Task: estimate the SG4 result for CaAu₂AgZn₂(101̄0) surface [P3̄m1] (slab thickness = 7.7 Å) (remark: doubtful: it includes the strain energy of another functional's geometry).
Answer: γ_surf 1.24 J m⁻²

Q: What does hybrid DFT (HSE06) give for a neutral Ta vacancy (site 1 of 2) in HfTa2TiO8 [Cm] (36-atom cell)?
A: The mean density of states in a window of roughly ±0.4 eV centred on EF is 0.098 states/eV per atom.

Q: What does DFT (r2SCAN) give for ordered Ti₃Mo₀.₅W₀.₅Si₄ [Cmmm]?
A: The mean density of states in a window of roughly ±0.4 eV centred on EF is 0.546 states/eV per atom and the mixing energy relative to Ti₃MoSi₄ and Ti₃WSi₄ in the Pmmm structure is -0.440 meV/atom.

Task: estimate the r2SCAN+D3(BJ)-ATM result for Li substituting for Ta (site 2 of 2) in 4Hb-TaS2 [P63/mmc] (1 in 12).
Answer: mean density of states in a window of roughly ±0.4 eV centred on EF 0.450 states/eV per atom

Q: What does DFT (r2SCAN) give for a neutral Zr antisite on the Hf site (8-fold site) in ordered Hf₀.₅Ti₀.₂₅Zr₀.₂₅O₂ [I4̄] (48 atoms/cell)?
A: The calculated width of the largest electronic gap close to EF is 3.881 eV and the calculated energy gap between occupied and unoccupied states is 3.881 eV.

In experiments on MnBi2Te4 (R-3m), the ordered moment is 4.04 μB (for Mn, 10 K, neutron powder diffraction).
Q: What does DFT (PBEsol) give for MnBi₂Te₄ [P1̄] (remark: not the ground state)?
A: The maximum atom-resolved spin moment is 4.248 μB.

Q: What does DFT (r2SCAN) give for Cl substituting for O (site 1 of 3) in HfAsO4F [C2/m] (1 in 16)?
A: The net spin magnetization integrated over the cell is 1 μB and the maximum atom-resolved spin moment is 0.283 μB.

Task: estimate the SCAN+rVV10 result for Fe incorporated on the Ru sublattice (site 1 of 2) in Ru₂RhCo₅ [P3m1] (12.5% Fe doping).
Answer: mean density of states in a window of roughly ±0.4 eV centred on EF 0.990 states/eV per atom, degree of spin polarisation around EF -28.72 %, net spin magnetization integrated over the cell 40.49 μB and maximum atom-resolved spin moment 2.891 μB

Task: estimate the DFT (r2SCAN) result for a two-dimensional (2D) nanosheet of Pt₃PdS₈ [R3̄m] (2-layer-thick film).
Answer: calculated smallest direct gap 1.248 eV

Task: estimate the DFT (r2SCAN) result for Ti₃Ru₂(101) surface [P4/mmm] (slab thickness = 6.0 Å).
Answer: average nearest-neighbor distance ⟨dNN⟩ 2.495 Å, slab thickness d between the centres of the outermost atoms 5.471 Å and shortest interatomic distance 2.448 Å

Q: What does DFT (r2SCAN) give for Pd₈Al₂Sb(110) surface [C2/m] (slab thickness = 11.6 Å)?
A: The mean density of states in a window of roughly ±0.2 eV centred on EF is 0.378 states/eV per atom.

Q: What does hybrid DFT (HSE06) give for the (110) surface of RhPd5 [P4/mmm] (5.8 Å film) (remark: doubtful: it includes the strain energy of another functional's geometry)?
A: The γ_surf is 1.64 J m⁻².

In the lab, undoped SiC (8-layer polytype, P63mc) shows a band gap of 2.8 eV (optical).
Task: estimate the SCAN+rVV10 result for O incorporated on the C sublattice (site 3 of 4) in 8H-silicon carbide (3.12% O doping).
Answer: calculated width of the largest electronic gap close to EF 0.414 eV and calculated energy gap between occupied and unoccupied states 0.414 eV

Task: estimate the HISS result for ordered Y₂Sn₀.₅Si₀.₅S [I4̄m2].
Answer: bulk elastic modulus 74 GPa

Task: estimate the DFT (r2SCAN) result for a neutral Si monovacancy in V₄C₂Si [Cmcm] (42 atoms/cell).
Answer: average nearest-neighbor outward relaxation at the defect site -0.037 Å and greatest distance moved by any host atom 0.147 Å

Q: What does DFT (LDA) give for KCr₅Se₈ [C2/m]?
A: The calculated energy gap between occupied and unoccupied states is 0.000 eV.

Q: What does DFT (r2SCAN) give for ordered Na₀.₅Li₀.₅BeAs(112̄0) surface [P3̄m1] (slab thickness = 7.6 Å)?
A: The γ_surf is 0.67 J m⁻².

Task: estimate the r2SCAN+D3(BJ)+SOC result for the (10-10) surface of HgBi2 [P-3m1] (15.6 Å film).
Answer: γ_surf 0.46 J m⁻²

Task: estimate the DFT (PBEsol) result for Ga₄NPAs₂ [Amm2].
Answer: mean density of states in a window of roughly ±0.4 eV centred on EF 0.137 states/eV per atom

Task: estimate the SevenNet-0 (machine-learned potential) result for Lu incorporated on the Y sublattice in YTaN₂ [P6₃/mmc] (1 out of 8).
Answer: energy of substitution -0.56 eV

Q: What does DFT (PBEsol) give for Mg3ZnC4N8 [C2]?
A: The harmonic mean of the directional hole effective masses is 2.084 m0 and the mixing energy relative to ZnCN₂ and MgCN₂ in the I4̄2d structure is 1.133 meV/atom.

Q: What does M06-SX give for In₂Ga₄TeS₃Se₂ [Cm]?
A: The calculated energy gap is 2.00 eV.

Q: What does DFT (r2SCAN) give for a neutral Cd monovacancy (site 2 of 2) in Cd₂Zn₄S₃Se₃ [Pm] (24 atoms/cell)?
A: The average nearest-neighbor outward relaxation at the defect site is -0.141 Å and the greatest distance moved by any host atom is 0.234 Å.

Task: estimate the DFT (r2SCAN) result for Y₂In₃ [Fdd2].
Answer: mean density of states in a window of roughly ±0.4 eV centred on EF 0.658 states/eV per atom

Task: estimate the hybrid DFT (HSE06) result for Co₃NiPt₄ [P1] (remark: doubtful: it includes the strain energy of another functional's geometry).
Answer: mixing energy relative to NiPt and CoPt in the C2/m structure -16.70 meV/atom

Task: estimate the DFT (PBEsol) result for a neutral Ge monovacancy (next to 2 Ge and 2 Si) in GeSi₂ [P2₁/m] (48 atoms/cell) (remark: doubtful).
Answer: net spin magnetization integrated over the cell 0.250 μB and maximum atom-resolved spin moment 0.034 μB

Task: estimate the hybrid DFT (HSE06) result for YNi₄Sb₂(100) surface [P4₂/mnm] (slab thickness = 11.1 Å) (remark: doubtful: the cells may differ in a second way, such as a distortion that only some of them made, so their differences needn't come from the stated change).
Answer: workfunction 4.17 eV

Task: estimate the DFT (PBEsol) result for a neutral N vacancy in Zr4InN [P2/m] (24-atom cell, from the pure elements).
Answer: energy of formation 4.06 eV

Q: What does DFT (PBEsol) give for GaSn₂Sb [I4̄2d]?
A: The elastic stiffness constant C33 is 66.23 GPa, the elastic stiffness constant C44 is 28.86 GPa, the Poisson's ratio νH in the Hill approximation is 0.278, the theoretical Vickers hardness (Hv, empirical model) is 3.461 GPa, the isotropic aggregate VP is 3.657 km/s and the transverse elastic wave velocity in the polycrystal is 2.028 km/s.

In the lab, undoped Mg2SiO4 (forsterite, Pnma) shows a band gap of 8.7 eV (300 K, normal-incidence specular reflectance).
Q: What does hybrid DFT (HSE06) give for As substituting for Si in wadsleyite (Mg2SiO4) [Imma] (1 in 4)?
A: The calculated width of the largest electronic gap close to EF is 2.223 eV, the calculated energy gap between occupied and unoccupied states is 1.704 eV, the net spin magnetization integrated over the cell is 1 μB and the maximum atom-resolved spin moment is 0.249 μB.

Q: What does DFT (LDA) give for dihafnium silicide [I4/mcm]?
A: The mean density of states in a window of roughly ±0.4 eV centred on EF is 0.480 states/eV per atom.

In the lab, undoped CuInS2 (I-42d) shows a band gap of 1.55 eV (bulk).
Task: estimate the hybrid DFT (HSE06) result for Ta incorporated on the Cu sublattice in chalcopyrite copper indium sulfide [I4̄2d] (1 out of 8) (remark: doubtful: the moment doesn't fit the electron count, so bands are partly filled on this k-mesh).
Answer: calculated width of the largest electronic gap close to EF 0.418 eV, calculated energy gap between occupied and unoccupied states 0.000 eV, net spin magnetization integrated over the cell 1.75 μB and maximum atom-resolved spin moment 0.917 μB